1. cubic SrTiO3 (Pm-3m): r²SCAN+U modulus of rigidity 122 GPa, tensile modulus 301 GPa; vs experimental value: shear modulus = 117 GPa (perovskite, isotropic aggregate value), Young's modulus = 285 GPa
2. cubic antiperovskite Ca3AuN: r²SCAN total magnetic moment per atom 0.0 μB per atom
3. orthorhombic InTe2 (Cmcm, #63), (010) slab: r²SCAN E_surf 0.3 J/m2
4. monoclinic La(CN2)Cl (P21/m, #11): HSE06 theoretical E_gap 4.7 eV
5. tetragonal HfNi4P2 (P42/mnm, #136), (201) slab, spin polarisation off: r²SCAN work function φ 4.5 eV
6. orthorhombic BaAgIn4 (Cmcm, #63): r²SCAN formation enthalpy -0.4 eV atom⁻¹
7. Mg4TeSe2S (P-4m2): Boltzmann equation in r²SCAN proportion of κL due to wave-like phonon tunnelling at 300 K (Boltzmann equation, r2SCAN) 0.66 %, κL anisotropy (max/min) at 300 K from the r²SCAN phonon BTE 1.80, lattice thermal conductivity along the least conductive direction at 300 K (BTE, r2SCAN) 6.86 W/(m K), average frequency-normalised phonon linewidth at 300 K (Boltzmann transport, r2SCAN) 0.79 %, κl,avg at T = 300 K (r²SCAN) 10.5 W/(m K)
8. D022 TaAl3 (I4/mmm): G0W0 from r²SCAN inelastic lifetime τ of 2 eV electrons in the G0W0 approximation 11.1 fs, G₀W₀ IMFP for 2 eV electrons 5.0 nm, G₀W₀ IMFP for 5 eV electrons 1.4 nm, G0W0 hole lifetime at 2 eV 12.5 fs, inelastic scattering length of holes at 2 eV in the G0W0 approximation 6.4 nm
9. orthorhombic La5Pt6 (Cmmm, #65): r²SCAN formation enthalpy -1.2 eV atom⁻¹
10. Cs2PSe5 (P-1): r²SCAN+rVV10 theoretical smallest direct gap 1.85 eV
11. hexagonal La3ZnRhS7 (P63, #173): HSE06 theoretical smallest direct gap 1.97 eV
12. hexagonal W2N (P63/mmc, #194): r²SCAN mean atomic volume 12 Å^3/atom